Within r²SCAN+D3(BJ), tetragonal Al₂AsSb in P-4m2 (remark: without LO-TO splitting) is found to have a highest-frequency Γ mode without LO–TO splitting of 371 cm^-1.
Within PBEsol, monoclinic O₅TaV in Pm is found to have a volume of 12.4 Å3/atom. Experiment gives O5TaV (Pnma) a volume of 16.19 Å³/atom (diffraction).
Within LDA, rhombohedral CuW in R-3m is found to have an E_form of 0.43 eV/atom.
AlBN2 in P3m1 was studied in PBE, where its calculated minimum direct band gap equals 4.908 eV.
rhombohedral GeMg₂O₆Sn in R3 (biaxial ε_∥ = -0.5%, (0001) plane) was studied in PBE, where its m_e* equals 0.31 mₑ.
rock-salt SrSe in Fm-3m was studied in PBE+D3, where its direction-averaged optical dielectric constant equals 5.231, its direction-averaged n(0) equals 2.287 and its birefringence n_∥ − n_⊥ relative to the optic axis equals 0.000. As measured, it has an electronic permittivity of 4.24 and a refractive index of 2.22 (at 589 nm).
Within PBE+U, hexagonal Eu₂Pt₃Tm₃ in P6₃/mcm is found to have a volume of 24.7 Å3/atom.
Within HSE06@PBE, rhombohedral OSSr₂ in R-3m is found to have a calculated minimum direct band gap of 4.042 eV.
rhombohedral potassium niobium oxide (initial space group R3m) was studied in PBEsol, where its volume equals 12.8 Å3/atom. Experimentally, KNbO3 (P4mm) has a volume of 12.98 Å³/atom (diffraction).
SnTa2CGe2 in I-4m2 was studied in RPBE, where its E_form equals 0.27 eV/atom.
Within PBE, cubic MnV in Pm-3m (biaxial ε_∥ = -3%, (001) plane) is found to have a total DOS at the Fermi energy of 0.350 states/eV per atom, a mean carrier speed at the Fermi energy of 5.094 10⁵ m/s, an energy relative to the unstrained structure of 39.02 meV per atom and an average in-plane stress (tensile positive) of -17.70 GPa.
C15 HfCo2 in Fd-3m (no spin) was studied in PBE, where its average DOS within approximately ±0.2 eV of the Fermi level equals 1.431 states/eV per atom and its total energy with respect to the ferromagnetically initialised solution equals 5.83 meV per Co atom.
Within MACE-MPA-0 (machine-learned potential), orthorhombic CoFeNi₄Pt₂ in Pmmm (+1.6% biaxial (001) strain at constant perpendicular cell length) is found to have an energy relative to the unstrained structure of 8.757 meV per atom and an average in-plane stress (tensile positive) of 6.778 GPa.
zinc-blende gallium(III) nitride in F-43m was studied in PBE, where its volume equals 12.2 Å3/atom. As measured, GaN (P63mc) has a volume of 11.52 Å³/atom (diffraction).
tetragonal Ba₂O₆TiZr in P4/mmm (+1.6% [001] uniaxial strain) was studied in AM05, where its calculated minimum direct band gap equals 2.188 eV.
Within PBE, tetragonal CoIrRu in I4mm (remark: doubtful) is found to have a total magnetic moment per atom of 0.32 Bohr magnetons per atom.